Calculated properties

- NiClBr [R3m, no. 160], 2D slab, 2 layers thick: HSE06 highest spin moment of any atom 1.569 Bohr magnetons
- HfVO4 [Cmmm, no. 65]: r2SCAN highest spin moment of any atom 0.819 Bohr magnetons
- TiZrS4 [P3m1, no. 156], neutral vacancy on the S sublattice (site 3 of 4), 24-atom host supercell: HSE03 highest spin moment of any atom 0.608 Bohr magnetons
- Mn2V2O7 (110) surface [C2/m, no. 12], 10.0 Å thick layer: PBE+U highest spin moment of any atom 4.549 Bohr magnetons
- FeIn2S4 [I41/amd, no. 141]: HSE06 highest spin moment of any atom 3.354 Bohr magnetons
- stranskiite (CuZn2As2O8), (001) surface plane, 12.6 Å thick layer: PBE+D3(BJ) highest spin moment of any atom 0.699 Bohr magnetons
- Ti2HfVO8 [Pm, no. 6]: HSEsol highest spin moment of any atom 0.978 Bohr magnetons
- MnBi2Te4 [R-3m, no. 166], 2D slab, 2 layers thick: optB88-vdW highest spin moment of any atom 4.425 Bohr magnetons
- manganochromite (Cr2MnO4): PBEsol (remark: not the ground state) highest spin moment of any atom 4.252 Bohr magnetons
- K4Cl3Br [R-3m, no. 166], neutral vacancy on the Cl sublattice (site 2 of 2), in-plane biaxial strain of +1%, (0001) orientation (pseudocubic {111}), 32-atom simulation cell: PBEsol highest spin moment of any atom 0.016 Bohr magnetons
- H4CoO2Cl2 [C2/m, no. 12]: WC highest spin moment of any atom 2.490 Bohr magnetons [experiment: ordered moment = 3.3 μB (single crystal, for Co, neutron diffraction)]
- TiCl3, sheet: SCAN highest spin moment of any atom 0.880 Bohr magnetons
- CaCoNiAs2 (100) surface [I-4m2, no. 119], 4.0 Å thick layer: WC (remark: doubtful) highest spin moment of any atom 0.001 Bohr magnetons
- gamma-Ni2SiO4: PBE+U highest spin moment of any atom 1.737 Bohr magnetons [experiment: Ni2SiO4 (Pnma): ordered moment = 2.08 μB (for Ni, the larger of two sites' moments, at 2 K, by neutron diffraction, on a powder)]
- rokühnite (H4FeO2Cl2): HSE06 highest spin moment of any atom 3.678 Bohr magnetons
- CsCrCl3 [C2/m]: vdW-DF (remark: not the ground state) highest spin moment of any atom 3.784 Bohr magnetons [experiment: CsCrCl3 (phase not stated): ordered moment = 3.2 μB (for Cr, neutron diffraction)]